1. VTi3C2Si2 (Pmm2): HSE06 calculated band gap E$_{g}$ 0.00 eV
2. AgZn$_{2}$AlO$_{4}$ (No. 121): HSE06 calculated band gap E$_{g}$ 1.91 eV
3. CuAg$_{4}$Sn (No. 12): r²SCAN+rVV10 calculated band gap E$_{g}$ 0.00 eV
4. Sm$_{2}$ZnAl (No. 123), at the lattice parameters of Sm$_{2}$ZnIn: PBEsol calculated band gap E$_{g}$ 0.00 eV
5. SnGeSi$_{4}$ (No. 119), sheared by +3.6% between the [110] and [001] axes: PBE0 calculated band gap E$_{g}$ 1.38 eV
6. ordered Sc$_{0.75}$In$_{0.25}$N (No. 123), under uniaxial strain of +1% in the [001] direction: TASK calculated band gap E$_{g}$ 1.19 eV
7. GaAlTe$_{3}$ (No. 161): HSE06 calculated band gap E$_{g}$ 0.00 eV
8. cubic CaFeO3 (Pm-3m), on the lattice of SrFeO3: r2SCAN calculated band gap E$_{g}$ 0.00 eV
9. W2AlGaS8 (Cm), +6.75% shear strain between [010] and [100]: AM05 calculated band gap E$_{g}$ 0.00 eV
10. ZnInPS (No. 160), at the lattice parameters of ZnGaPS: DD-RSH-CAM calculated band gap E$_{g}$ 2.15 eV
11. MgYAu$_{2}$Hg$_{2}$ (No. 164), at the lattice parameters of MgYAu$_{2}$Zn$_{2}$: r²SCAN+D3(BJ)-ATM+SOC calculated band gap E$_{g}$ 0.00 eV
12. SnSiGe2 (P-4m2), at 0.5 GPa: HLE17 calculated band gap E$_{g}$ 0.00 eV
13. CuNb$_{2}$Sb$_{3}$ (No. 115), under uniaxial strain of -0.75% in the [001] direction: MN12-SX calculated band gap E$_{g}$ 0.00 eV
14. chalcopyrite silver indium diselenide: r²SCAN+D4 calculated band gap E$_{g}$ 0.38 eV [observed: band gap = 1.23 eV (chalcopyrite, 200 K, optical absorption)]
15. Ca$_{2}$HfSe$_{4}$ (No. 139): r2SCAN calculated band gap E$_{g}$ 0.21 eV
16. CaPtH2 (R-3m): DSH calculated band gap E$_{g}$ 1.55 eV